Simulation summary

compound & space group & system & experiment & functional & average volume per atom [Å³/atom] \\
\hline
ScIr3C & Pm-3m & - & - & DFT (r2SCAN) & 13.9 \\
TmAgPo2 & P-421m & - & - & r2SCAN+rVV10 & 30.4 \\
Cs3SbTe4 & P1 & - & - & r2SCAN+rVV10 & 46.7 \\
Pb3Mg4TiO12 & R3 & - & - & r2SCAN+rVV10 & 11.5 \\
CsAs4O6Cl & P6/mmm & - & - & HSE06+D3 & 18.6 \\
Pb7ZnI16 & C2/m & - & - & rev-vdW-DF2 & 41.5 \\
CuScTe2 & I-42d & - & - & DFT (r2SCAN) & 30.4 \\
K3YI6 & R3 & - & - & r2SCAN+rVV10 & 45.9 \\
SrSc2Sb & Cmcm & - & - & r2SCAN+rVV10 & 28.9 \\
CrB-type tungsten monoboride & - & - & WB (I41/amd): volume 10.27 Å³/atom (diffraction) & DFT (r2SCAN) & 10.4 \\
TiS2 (titanium(IV) sulfide) & Immm & - & TiS2 (C2/m): volume 39.12 Å³/atom (diffraction) & DFT (PBE) & 16.1 \\
BiSiI & P3m1 & - & - & r2SCAN+rVV10 & 35.0 \\
KGaH2 & Pnma & - & - & DFT (r2SCAN) & 17.8 \\
RuGe & Pm-3m & - & - & DFT (r2SCAN) & 13.6 \\
D022-TiGa3 & I4/mmm & - & volume 15.75 Å³/atom (diffraction) & DFT (r2SCAN) & 15.4 \\
MnP-type vanadium arsenide & - & without spin polarization & - & DFT (r2SCAN) & 15.2 \\
rock-salt barium monoxide & - & - & - & hybrid DFT (HSE06) & 21.2 \\
BeGaPTe & P3m1 & - & - & r2SCAN+rVV10 & 21.2 \\
Ga2TeSe & P-3m1 & - & - & vdW-DF-cx & 27.3 \\
BaRhSi & P4/nmm & - & - & r2SCAN+rVV10 & 27.9 \\
CaPtBe & P63/mmc & - & - & DFT (r2SCAN) & 18.8 \\
PaTe & Pm-3m & without spin polarization & - & r2SCAN+rVV10 & 25.6 \\
ScOs3B4 & Cmcm & - & volume 10.68 Å³/atom (diffraction) & DFT (r2SCAN) & 10.7 \\
Ba5Cd4Zn6O15 & C2/m & - & - & DFT (r2SCAN) & 14.4 \\